CaSc2Ni (Pnma)
functional: DFT-r2SCAN
density: 3.33 g/cm³
energy above competing phases: 173 meV/atom
cohesive energy: 3.78 eV/atom
states at Fermi level: 0.96 per eV per atom

tetragonal MoN7 (P4mm), (111) surface plane
functional: DFT-PBEsol
surface energy: 0.17 J/m²

triclinic V3O4 (P-1)
functional: r²SCAN+U
volume: 10.4 Å³ per atom

hexagonal Ga3FeO6 (P-6m2)
functional: PBE0
volume: 10.3 Å³ per atom

rhombohedral rhenium diboride (ReB2) (R-3m)
functional: DFT-r2SCAN
volume: 9.1 Å³ per atom
experimental value: ReB2 (P63/mmc): volume 9.08 Å³/atom (diffraction)

orthorhombic AlLiB4C4 (Cmce)
functional: DFT-r2SCAN
volume: 8.7 Å³ per atom

orthorhombic ruthenium trioxide (RuO3) (Cmc21)
functional: r²SCAN+rVV10
calculated band gap: 0.89 eV

tetragonal AgMgBa4Si2 (I4/mcm)
functional: DFT-r2SCAN
excess of the states just below the Fermi level over those just above: -31 %
density of states on the side that has fewer: 0.39 per eV per atom

tetragonal SrI2Br4 (I41/a)
functional: DFT-HSE06
calculated least direct gap: 2.04 eV
calculated band gap with spin-orbit coupling: 1.95 eV

monoclinic MoFeO3 (C2/m)
functional: DFT-HSE06
volume: 11.6 Å³ per atom

half-Heusler PdYSb
functional: DFT-HSE06
calculated least direct gap: 1.33 eV

TcNi2B2 (Pmmn)
functional: DFT-r2SCAN
volume: 9.1 Å³ per atom

orthorhombic Co3CaO6 (Cmcm), (010) surface plane
functional: DFT-r2SCAN
surface energy: 1.42 J/m²

tetragonal CoNiKSe2 (I-4m2), double counting: fixed, bands: r2scan, kelvin: 600
functional: r²SCAN+DMFT at 600 K with a fixed double counting
magnetic ions' share of the states at the poorer edge of the gap by DMFT, taken as 0 if there is no gap or a wide band sets it: 0.00 %

rhombohedral N3H12Ta3Cl10 (R-3m)
functional: DFT-r2SCAN
energy of formation: -0.98 eV per atom

tetragonal MgCuO2 (P4/mmm)
functional: r²SCAN+U
net moment: 0.00 μB per atom